{"compound": "C12H6N2O2S2", "space_group": "P21/c", "system": "at 2 GPa", "method": "rVV10", "remark": "doubtful: the cell isn't fully relaxed", "mean atomic volume [Å³/atom]": 10, "experiment": "C12H6N2O2S2 (P21/c) at ambient pressure: volume 11.47 Å³/atom (171 K, diffraction)"}
{"compound": "Pb4HgSeTe4", "space_group": "I4/mmm", "method": "SevenNet-l3i5 (machine-learned potential)", "mean atomic volume [Å³/atom]": 34}
{"compound": "Zr₂Cu₃AgSi₄", "space_group": "C222, no. 21", "method": "PET-OMAD-S (machine-learned potential)", "mean atomic volume [Å³/atom]": 15}
{"compound": "anti-CdI2-type Ti2O", "space_group": "P-3m1", "system": "-3% uniaxial strain along [1-100]", "method": "CHGNet 0.3.0 (machine-learned potential)", "mean atomic volume [Å³/atom]": 12}
{"compound": "ScHf₂VC₄", "space_group": "P2/m, no. 10", "system": "-3% (010) biaxial strain", "method": "PBEsol", "mean atomic volume [Å³/atom]": 11}
{"compound": "La2Ir3GeSi4", "space_group": "P-4m2", "system": "at 1.5 GPa", "method": "BEEF-vdW", "mean atomic volume [Å³/atom]": 18}
{"compound": "simple cubic BaBiO₃", "method": "MACE-MPA-0 (machine-learned potential)", "mean atomic volume [Å³/atom]": 17, "experiment": "BaBiO3 (C2/m): volume 16.51 Å³/atom (diffraction)"}
{"compound": "CaMnIrGe₂", "space_group": "I4̄m2, no. 119", "method": "SevenNet-l3i5 (machine-learned potential)", "mean atomic volume [Å³/atom]": 18}
{"compound": "ordered Cd₀.₇₅Hg₀.₂₅S₀.₅Te₀.₅", "space_group": "R3m, no. 160", "method": "HSE06", "mean atomic volume [Å³/atom]": 30}
{"compound": "Sr₂HfBiO₆", "space_group": "P1̄, no. 2", "method": "SevenNet-0 (machine-learned potential)", "mean atomic volume [Å³/atom]": 15}
{"compound": "YBiO₃", "space_group": "P3̄m1, no. 164", "method": "r2SCAN", "mean atomic volume [Å³/atom]": 14}
{"compound": "YNi2P2", "space_group": "Fddd", "method": "BEEF-vdW", "mean atomic volume [Å³/atom]": 15}
{"compound": "C₅H₁₃O₃P", "space_group": "P2₁/c, no. 14", "system": "P = 2 GPa", "method": "r2SCAN+D3(BJ)", "mean atomic volume [Å³/atom]": 8, "experiment": "C5H13O3P (P21/c) at ambient pressure: volume 8.98 Å³/atom (100 K, diffraction)"}
{"compound": "ordered Zr₂PtZn₀.₇₅Hg₀.₂₅", "space_group": "Immm, no. 71", "method": "r2SCAN", "mean atomic volume [Å³/atom]": 19}
{"compound": "La4Ga2O", "space_group": "I4/mmm", "method": "PBEsol", "mean atomic volume [Å³/atom]": 26}
{"compound": "Heusler DyPd₂Pb", "method": "PBEsol+U", "mean atomic volume [Å³/atom]": 19}